Simulation summary

Rb3Mn2Cl7 in I4/mmm by r2SCAN+U+rVV10 -> modulus of elasticity in shear 13 GPa, modulus of elasticity 33 GPa
Ca$_{3}$SnF$_{2}$(120) surface in Pnma by r2SCAN -> E$_{surf}$ 0.75 J/m²
CaCu$_{4}$P$_{2}$ in R$\bar{3}$m by r2SCAN -> magnetic moment 0.00 μ_B/atom
ferropseudobrookite (FeTi$_{2}$O$_{5}$) by PBEsol+DMFT at 600 K with no U on the anions -> E(α = 5 μm⁻¹) in DMFT (insulator) 2.3 eV, DMFT-calculated linear absorption coefficient for 633 nm light 4.1 per μm, DMFT reflectance at 633 nm 20 %, paramagnetic band gap in the DMFT optical calculation 1.0 eV, DMFT-calculated solar absorptivity of the insulator at a film thickness of 200 nm 44 %
Cu$_{3}$TeS$_{2}$ in C2/m by HSE06 -> magnetic moment 0.09 μ_B/atom
TaMo$_{2}$O$_{6}$ in P4$_{2}$/mnm by HSE06, on the structure from r2SCAN -> ion-clamped dielectric constant from the HSE06 hybrid functional 8.81
Ca$_{3}$V$_{2}$O$_{8}$ in Cmce by r2SCAN0 -> enthalpy of formation -3.07 eV atom⁻¹; vs experimental value: Ca3V2O8 (R3c): formation enthalpy = -3780 kJ/mol (298 K, thermochemical tables)
BaAu$_{5}$Si$_{2}$ in Pnma by r2SCAN -> enthalpy of formation -0.44 eV atom⁻¹
zinc-blende GaP by HSE06 -> theoretical E$_{g}$ (direct) 2.72 eV, ρ$_{calc}$ 4.09 g/cm3, E$_{hull}$ (compound itself excluded from the hull) -453 meV atom⁻¹; vs experimental value: smallest direct gap = 2.89 eV, density = 4.14 g/cm³
AcSb in Fm-3m by r2SCAN+rVV10 -> atomic volume 38.8 Å³/atom
Tb$_{2}$V$_{2}$O$_{7}$ in Fd$\bar{3}$m by HSE06 (remark: 4f levels left out) -> theoretical E$_{g}$ (direct) 2.26 eV
RbPbI3 in Pnma by HSE06+D3 -> theoretical band-gap energy 3.09 eV